Computed values

Within DFT (r2SCAN), rocksalt lithium hydride (-3% [110] uniaxial strain) is found to have a softest optical mode frequency at q = 0 (negative if unstable) of 556.5 cm⁻¹.

Within PBE+U, La2 Mn1 O7 Ti1 (Cmc2_1) is found to have a net magnetic moment μ of 0.3 μ_B/atom.

Within DFT (PBEsol), Hf1 O8 Ti2 Zr1 (C222) ((001) in-plane biaxial strain of -1.5%) is found to have a computed VBM–CBM gap of 2.2 eV.

Within DFT (r2SCAN), Nb1 O6 Pb2 Sc1 (Pmm2) ((010) biaxial strain, ε_∥ = -4.5%, ε_⊥ = 0) (remark: doubtful) is found to have a conduction-band effective mass of 1.05 mₑ.

As measured, Sn (I41/amd) has a = 5.831, c = 3.182 Å (β) and a density of 7290 kg/m³ (β (white), 293 K). Within DFT (PBE), β-Sn (I41/amd) is found to have a lattice parameter along the a axis of 5.932 Å, a lattice constant c of 3.228 Å, a ρ_calc of 6.941 g/cm^3, an avg. NN distance r_NN of 3.074 Å, a minimum first-shell distance around Sn of 3.074 Å and a longest Sn bond length in the first coordination shell of 3.228 Å.

Within DFT (LDA), ordered Sn0.25Ge0.75O2 (C2/m) (+1% [001] uniaxial strain) is found to have a conduction-band effective mass of 0.23 mₑ.

A two-dimensional crystal of ordered W0.5Mo0.5Se2 was studied in DFT (PBEsol), where its avg. NN distance r_NN equals 2.529 Å, its geometric thickness (center to center of the outermost atoms) equals 3.742 Å, its lattice parameter along the a axis equals 3.241 Å, its b-axis lattice constant equals 5.888 Å and its average distance from the Se site to its 3 nearest neighbors equals 2.554 Å.

Within PET-OMat-S (machine-learned potential), HfZrSe4 (I-4m2) (+1.5% biaxial strain in the (001) plane) is found to have a V/N of 28 A^3/atom.

Within r2SCAN+rVV10, Ga1 Sb1 Se1 Te2 (R3m) is found to have an electronic density of states near the Fermi level (within about 0.2 eV) of 0.139 states/eV per atom.

Ca1 Fe2 Hf1 O6 (R32) (at 6 GPa) was studied in DFT (PBEsol), where its lattice parameter along the a axis equals 5.253 Å, its lattice constant c equals 11.85 Å, its ρ_calc equals 7.501 g/cm^3, its avg. NN distance r_NN equals 1.923 Å, its minimum first-shell distance around O equals 1.860 Å and its longest O bond length in the first coordination shell equals 2.024 Å.

As3 B2 In1 (P-6m2) was studied in PBE+D3(BJ), where its electronic density of states near the Fermi level (within about 0.4 eV) equals 0.297 states/eV per atom.

Mo1 Se1 Te1 (Pm) was studied in PBE+D3(BJ), where its formation energy per atom equals -0.4 eV per atom.

F10 Hf1 Pb3 (Pmmm) was studied in GLLB-SC, where its conduction-band effective mass equals 0.55 mₑ.

Cr1 Se2 Te2 V1 (P-6m2) ((0001) in-plane biaxial strain of +3%) was studied in DFT (PBE), where its net magnetic moment μ equals 0.5 μ_B/atom.

Within GFN1-xTB (tight binding), B2NP (P3m1) (+3% uniaxial strain along [0001], other dimensions held) is found to have an energy relative to the unstrained structure of 14.62 meV atom⁻¹ and an applied uniaxial stress (σ > 0 for tension) of 16.81 GPa.

I2 In1 P2 V1 (P-6m2) ((0001) in-plane biaxial strain of +1%) was studied in PBE+D3(BJ), where its lattice parameter along the a axis equals 3.802 Å, its lattice constant c equals 12.27 Å, its ρ_calc equals 5.207 g/cm^3, its avg. NN distance r_NN equals 2.675 Å, its minimum first-shell distance around V equals 2.453 Å and its longest V bond length in the first coordination shell equals 2.453 Å.

ordered Cd0.5Zn0.5F2 (Cmmm) (-1% [100] uniaxial strain) was studied in DFT (PBEsol), where its computed VBM–CBM gap equals 2.8 eV.

Within PBEsol+D3(BJ), ordered GaSb0.25As0.75 (P-43m) is found to have a B_0 of 70 GPa.

A two-dimensional crystal of CdCl2 (cadmium chloride) was studied in DFT (PBEsol), where its softest optical mode frequency at q = 0 (negative if unstable) equals 124.7 cm⁻¹.

Hf2 N5 W2 (C2/m) ((001) in-plane biaxial strain of +4.5%) was studied in DFT (LDA), where its V/N equals 12 A^3/atom.

When S (Fddd) is measured, the volume is 25.76 Å³/atom (298 K, diffraction). Within BLYP, S (sulfur) (Cmmm) is found to have a V/N of 19 A^3/atom.

Cs1 Cu1 F4 Li1 (P4/mmm) was studied in DFT (PBE), where its V/N equals 17 A^3/atom.

Within SevenNet-l3i5 (machine-learned potential), ordered Na0.5Li0.5Te (P6_3/mmc) is found to have a V/N of 29 A^3/atom.

When HgO (montroydite, orthorhombic, Pnma) is measured, the density is 11.14 g/cm³. HgO (mercuric oxide) (P6_3mc) was studied in DFT (PBEsol), where its ρ_calc equals 10.26 g/cm^3, its avg. NN distance r_NN equals 2.230 Å, its lattice parameter along the a axis equals 3.756 Å, its lattice constant c equals 17.22 Å and its average distance from the O site to its 4 nearest neighbors equals 2.260 Å.